1. MoSSe (Pmma, No. 51): HSE06+D3 computed band gap 1.44 eV; vs lab value: MoSSe (P3m1): optical gap 1.68 eV (film, 1 layer, photoluminescence)
2. GaAlNAs (Pmn21), (100) surface, 8.7 Å film: HSE06 ionization energy 5.52 eV
3. Ca2Ru2O7 (Imma, No. 74): r²SCAN lattice constant a 7.151 Å, lattice constant b 10.09 Å, lattice constant c 7.352 Å
4. Pb7F12Br2 (P-6), Bi substituting for Pb (4-fold site), 1 in 14: r²SCAN lattice constant a 10.48 Å, lattice constant c 3.922 Å, mean distance from the doped site to its 4 nearest neighbours 2.299 Å, change in volume per atom 0.528 %